Calculated properties

## (001) Ti5Ir6Zn surface (Immm), 6.2 Å film
HSE12s results
calculated band gap Eg: 0.00 eV

## LaLu3Cr4C2Si4 (Amm2)
r2SCAN results
calculated band gap Eg: 0.00 eV

## (110) TiTaWRu surface (P4mm), 8.9 Å film
HSE06 results
calculated band gap Eg: 0.00 eV

## LaNiO3 (R-3c)
HSE06 results
calculated band gap Eg: 0.00 eV
lab value: band gap 0 eV (a metal, no gap)

## FePd4Ni7 (P2/m)
HSE06 results
calculated band gap Eg: 0.00 eV

## (010) La4CoCl5 surface (C2/m), 8.7 Å film
HSE06 results
calculated band gap Eg: 0.55 eV

## PtAl4Ge, (101) slab, about 14 Å thick (on the ordered crystal's own axes)
r2SCAN results
calculated band gap Eg: 0.00 eV

## (100) Au8Ga3Sn2 surface (C2/m), 6.7 Å film
HSE06 results
calculated band gap Eg: 0.00 eV

## Sc2TiB6 (P6/mmm), (10-10) surface, 13.9 Å film
HSE06 results
calculated band gap Eg: 0.00 eV

## Ag3PTe2S2 (Pc)
SCAN+rVV10 results
calculated band gap Eg: 0.92 eV

## VTa2NbC4 (R3m)
HSE06 results
calculated band gap Eg: 0.00 eV

## BaPt2Ga2 (P4/nmm), (100) surface, 4.4 Å film
HISS results
calculated band gap Eg: 0.00 eV

## Ga2SeS (R3m), sheet, 1 layer
GLLB-SC results
calculated band gap Eg: 3.66 eV

## (11-20) Ca3SeC3 surface (P-6m2), 6.1 Å film
HSE06 results
calculated band gap Eg: 0.88 eV

## Ca2C3 (Pnnm)
HSE06 results
calculated band gap Eg: 2.32 eV

## RhPCl2 (P3m1), 2D sheet, 1 layer
r2SCAN+rVV10 results
calculated band gap Eg: 2.29 eV